First-principles data

Si4GeSn3 (Cmm2), (001) biaxial strain, ε = +4.5%
functional: hybrid DFT (HSE06)
atomic volume: 27 Å^3/atom

BaMg3La2 (P4/mmm), [110] axis strained uniaxially by -3%
functional: OFR2
atomic volume: 33 Å^3/atom

YInO3 (Pnma), -1.6% biaxial strain in the (010) plane
functional: DFT-PBEsol
atomic volume: 13 Å^3/atom
experimental value: unstrained YInO3 (P63cm): volume = 13.86 Å³/atom (diffraction)

Ti3NbN (Pm-3m)
functional: hybrid DFT (HSE06)
atomic volume: 14 Å^3/atom

ε-FeSi-type NiSi, [001] axis strained uniaxially by +2.4%
functional: AM05
atomic volume: 11 Å^3/atom
experimental value: unstrained NiSi (Pnma): volume = 12.15 Å³/atom (diffraction)

Sc2TiGeN (P4/mmm)
functional: DFT-PBEsol
atomic volume: 15 Å^3/atom

trirutile-type MgBi2O6, (001) biaxial strain, ε = +1%
functional: PET-OMat-S (machine-learned potential)
atomic volume: 14 Å^3/atom

SrAl2O4 (C2), (010) biaxial strain, ε = -1.5%
functional: DFT (r2SCAN)
atomic volume: 14 Å^3/atom
experimental value: unstrained SrAl2O4 (P21): volume = 13.71 Å³/atom (diffraction)

WSTe (R3m), +2% biaxial strain in the (0001) plane
functional: SevenNet-0+D3(BJ) (machine-learned potential)
atomic volume: 21 Å^3/atom

Ta4N3 (I4/mmm), +2.4% uniaxial strain along [001]
functional: DFT-PBEsol
atomic volume: 12 Å^3/atom

PdPt2Bi2 (R-3m), -2% biaxial strain in the (0001) plane
functional: SevenNet-0 (machine-learned potential)
atomic volume: 22 Å^3/atom

Ge3Si3C2 (R3m)
functional: DFT (LDA)
atomic volume: 15 Å^3/atom